First-principles data

In the lab, TaN (P6/mmm) shows a volume of 11.31 Å³/atom (diffraction). At the r2SCAN meta-GGA level, TaN (P63mc, no. 186) shows a volume of 13.0 A^3/atom.
At the DFT-LDA level, ordered In0.6Ga0.4As (R3m, no. 160) (under biaxial strain of +1.6% in the (11-20) plane) shows a total energy per atom referenced to zero strain of 4.938 meV per atom and a mean in-plane stress (negative in compression) of 1.944 GPa.
According to DFT (PBEsol), Zr2TiN3 (Immm) has a volume of 11.1 A^3/atom.
When Ni3Fe (Pm-3m) is measured, the ordered moment is 3 μB (for Fe, ordered alloy, approximate value, neutron scattering). According to DFT (PBEsol), Ni3Fe (R-3m, no. 166) has a D(E) averaged from about 0.2 eV below to about 0.2 eV above E_F of 1.209 states/eV per atom, a mean Fermi velocity ⟨v_F⟩ of 2.689 10⁵ m/s, a DOS spin polarization near E_F of -65.02 % and a max. atomic spin moment m_s of 2.434 μ_B.
According to EAM (force field), W2NiAl5 (P4/mmm) has a Hill shear modulus of 25.17 GPa, a VRH-averaged elastic modulus E of 70.63 GPa, an elastic stiffness c11 of 136.7 GPa, an elastic stiffness c12 of 130.1 GPa, an elastic stiffness c13 of 104.2 GPa and an elastic stiffness c33 of 145.6 GPa.
According to DFT (PBEsol), VO2 (Fm-3m, no. 225) (pressure: 6 GPa) has a D(E) averaged from about 0.2 eV below to about 0.2 eV above E_F of 0.636 states/eV per atom, a mean Fermi velocity ⟨v_F⟩ of 1.510 10⁵ m/s, a DOS spin polarization near E_F of 100 % and a max. atomic spin moment m_s of 1.084 μ_B.
According to DFT (PBEsol), ordered Hf0.5Zr0.5O2 (Pc, no. 7) (pressure: 5 GPa) has a computed band gap of 3.93 eV.
According to DFT (PBEsol), ordered Mg0.5Zn0.5O (R3m, no. 160) has a mass density of 4.259 g/cc, an avg. NN distance r_NN of 1.970 Å, a unit-cell edge length a of 3.234 Å, a lattice parameter c of 15.71 Å and a mean distance d_avg of the 4 nearest atoms from the O site of 1.975 Å.
At the BLYP level, LaYRu6Sn4 (P6/mmm, no. 191) shows a D(E) averaged from about 0.4 eV below to about 0.4 eV above E_F of 1.126 states/eV per atom, a DOS spin polarization near E_F of -12.61 % and a max. atomic spin moment m_s of 0.333 μ_B.
At the SevenNet-0 (machine-learned potential) level, Li3Ag3Sn2 (Pmm2, no. 25) (under biaxial strain of -3% in the (001) plane) shows a total energy per atom referenced to zero strain of 6.123 meV per atom and a mean in-plane stress (negative in compression) of -1.827 GPa.
At the DFT (PBE) level, alpha-WSi2 ([001] axis strained uniaxially by -3.6%) shows a mean transverse normal strain of 0.661 %.
According to optB86b-vdW+U, Li4TaBiV2O12 (R3, no. 146) (under biaxial strain of +0.8% in the (0001) plane) has a computed band gap of 1.49 eV.
When unstrained RbBr (Fm-3m) is measured, the volume is 40.65 Å³/atom (diffraction). At the DFT (PBEsol) level, rock-salt RbBr (Fm-3m) (+1.5% biaxial strain in the (110) plane) shows a volume of 40.2 A^3/atom.
According to DFT (PBE), a sheet of Bi2GaSbTe6 has an electron affinity of 4.79 eV.
According to DFT (PBEsol), MnP-type NiSi (Pnma) has a D(E) averaged from about 0.2 eV below to about 0.2 eV above E_F of 0.240 states/eV per atom.
At the PET-OMAD-S (machine-learned potential) level, ordered Cs0.5Rb0.5CuHfN2 (I-42m, no. 121) (under biaxial strain of +1% in the (001) plane) shows a total energy per atom referenced to zero strain of 2.531 meV per atom and a mean in-plane stress (negative in compression) of 2.191 GPa.
According to DFT (PBEsol), NbTiAlC (P-6m2) has a D(E) averaged from about 0.4 eV below to about 0.4 eV above E_F of 0.348 states/eV per atom and an energy relative to the ordered P-3m1 structure of -23.85 meV per atom.
Measurements on InS (Pnnm) find a volume of 23.29 Å³/atom (diffraction). At the DFT-LDA level, InS (R3m) shows a volume of 25.0 A^3/atom.
At the LAK level, Hf2MoCN2 (P3m1, no. 156) (cell parameters taken from Ti2MoCN2) shows a D(E) averaged from about 0.2 eV below to about 0.2 eV above E_F of 0.287 states/eV per atom.
At the HSE06@PBE level, Mg6WSO12 (R-3, no. 148) shows a computed band gap of 5.01 eV.
At the MS2 level, AlB3N2P2 (P3m1, no. 156) (remark: doubtful: it includes the strain energy of another functional's geometry) shows a ΔH_f of -0.18 eV/atom.
According to DFT (PBEsol), L12 TiPd3 has a mean Fermi velocity ⟨v_F⟩ of 2.535 10⁵ m/s, a Drude plasma energy ħω_p averaged over directions of 2.623 eV and a ρ × λ (directional average) of 31.73 10⁻¹⁶ Ω m².
According to SevenNet-l3i5 (machine-learned potential), YAlSi2O7 (C2, no. 5) has a volume of 11.3 A^3/atom.
According to WC, ThGeSe (I4/mmm, no. 139) ([100] axis strained uniaxially by +1.2%) has a computed band gap of 0.00 eV.